DFT results

Q: What does PBEsol give for a nanosheet of GaIn3Se3S (both in-plane lattice constants changed by -0.75%)?
A: The ⟨dNN⟩ is 2.513 Å, the out-of-plane distance between the outermost atoms is 5.268 Å, the smallest first-neighbour distance of selenium is 2.488 Å and the largest Se–ligand distance in the first coordination shell is 2.663 Å.

Task: estimate the HSE06@PBE result for tetragonal CdTeMoO6 [No. 113] ((001) biaxial strain, ε = +2%).
Answer: calculated bandgap 4.75 eV
In experiments on unstrained CdTeMoO6 (tetragonal, P-421m), the band gap is 3.59 eV.

Task: estimate the PBE result for VMoN2 [P3m1] (on the lattice of NbMoN2).
Answer: density of states within about 0.2 eV of the Fermi energy 0.482 states/eV per atom

Task: estimate the PBEsol result for rhombohedral lithium tungsten oxide (Li8WO6) [No. 148].
Answer: formation energy -1.88 eV atom⁻¹

Q: What does PET-MAD-S 1.6 (machine-learned potential) give for tetragonal Ti4CN [No. 119] ((001) biaxial strain, ε = +0.5%)?
A: The mean atomic volume is 13.0 Å^3/atom.

Q: What does LAK give for orthorhombic titanium niobium germanide (TiNbGe2) [No. 65] ((001) biaxial strain, ε = -1.5%)?
A: The density of states within about 0.2 eV of the Fermi energy is 0.467 states/eV per atom, the mean Fermi velocity ⟨vF⟩ is 4.495 10⁵ m/s, the strain energy per atom is 4.178 meV per atom and the ⟨σ∥⟩ (tension positive) is -2.752 GPa.

Task: estimate the PBE result for GaAlAsSb [R3m] (+2% biaxial strain in the (0001) plane).
Answer: mean atomic volume 27.9 Å^3/atom

Task: estimate the r2SCAN result for Na3OCl [Pm-3m] (remark: without LO-TO splitting).
Answer: highest-frequency Γ mode without LO–TO splitting 421 cm^-1

Q: What does PBEsol0 give for tetragonal Ti2La3N3O4 [No. 119] (at 4 GPa)?
A: The calculated bandgap is 2.86 eV.

Task: estimate the PBE result for trigonal AgLaOSe [No. 156] (remark: doubtful: the gap is so narrow that the bands may be crossed or inverted).
Answer: calculated smallest direct gap 0.101 eV

Task: estimate the PBEsol result for cubic ordered Si0.375Ge0.625 [No. 215].
Answer: Hill-averaged shear modulus GH 54.28 GPa, E_VRH 132.3 GPa, elastic stiffness constant C11 132.3 GPa, elastic stiffness constant C12 51.60 GPa and elastic stiffness constant C44 66.20 GPa

Q: What does PBEsol give for rhombohedral BiLi2SbO6 [No. 146] (same cell size and shape as Li2BiAsO6)?
A: The ⟨dNN⟩ is 1.995 Å and the Sb-site bond length averaged over the 6 nearest neighbours is 1.996 Å.

Q: What does GFN1-xTB (tight binding) give for trigonal ordered Ga0.5Al0.5As [No. 156]?
A: The frequency of the lowest Γ-point optical mode (negative values denote imaginary frequencies) is 41.41 cm^-1.

Task: estimate the PET-OMAD-S (machine-learned potential) result for TlBi [Pm-3m] (at 0.5 GPa).
Answer: mean atomic volume 29.1 Å^3/atom

Task: estimate the PBEsol result for cubic manganese iron silicide (MnFe2Si) [No. 225] (-2% [111] uniaxial strain).
Answer: density of states within about 0.2 eV of the Fermi energy 0.992 states/eV per atom, mean Fermi velocity ⟨vF⟩ 1.342 10⁵ m/s, spin polarization near the Fermi level 98.00 %, largest local spin magnetic moment μ_spin 2.363 μ_B, strain energy per atom 6.297 meV per atom and σ_uniaxial (tensile > 0) -9.777 GPa

Q: What does PBE give for tetragonal sodium samarium sulfide (NaSmS2) [No. 123] ((001) biaxial strain, ε = -2.4%)?
A: The density of states within about 0.2 eV of the Fermi energy is 1.624 states/eV per atom, the mean Fermi velocity ⟨vF⟩ is 0.807 10⁵ m/s, the spin polarization near the Fermi level is 99.23 %, the largest local spin magnetic moment μ_spin is 5.156 μ_B, the strain energy per atom is 12.29 meV per atom and the ⟨σ∥⟩ (tension positive) is -3.561 GPa.

Q: What does PBEsol+D3(BJ) give for orthorhombic ordered Sr0.5Ca0.5H2 [No. 31] (remark: doubtful: it includes the strain energy of another functional's geometry)?
A: The formation energy is -0.65 eV atom⁻¹.

Task: estimate the LDA result for hexagonal ReVS2Te2 [No. 187] ((0001) biaxial strain, ε = +1.5%).
Answer: density of states within about 0.2 eV of the Fermi energy 0.602 states/eV per atom

Q: What does PBEsol give for L10 PtFe?
A: The mean atomic volume is 13.4 Å^3/atom.
In experiments on it, the volume is 13.70 Å³/atom (diffraction).

Task: estimate the r2SCAN result for monoclinic aluminum vanadium nitride (Al3V3N8) [No. 6] (+1.5% equibiaxial strain in (100), other strain components zero).
Answer: calculated bandgap 0.57 eV

Task: estimate the PBEsol result for MgCuP [Pnma] (+2% biaxial strain in the (100) plane).
Answer: strain energy per atom 7.512 meV per atom and ⟨σ∥⟩ (tension positive) 4.199 GPa

Task: estimate the PBE+D3(BJ) result for trigonal GaIn3Te2Se2 [No. 156] ((0001) biaxial strain, ε = -2.4%).
Answer: perpendicular strain ε⊥ along the (0001) normal 1.574 %

Task: estimate the MACE-MPA-0 (machine-learned potential) result for 1T-PdTe2 (at 1.5 GPa).
Answer: frequency of the lowest Γ-point optical mode (negative values denote imaginary frequencies) 67.51 cm^-1

Q: What does r2SCAN give for orthorhombic MoTiGe2Si2 [No. 22]?
A: The formation energy is -0.32 eV atom⁻¹.